In the lab, RbCdGeAs2 (P-1) shows a volume of 27.30 Å³/atom (173 K, diffraction). r2SCAN gives RbCdGeAs₂ [P1̄, No. 2] a mean atomic volume of 28.1 Å³ per atom.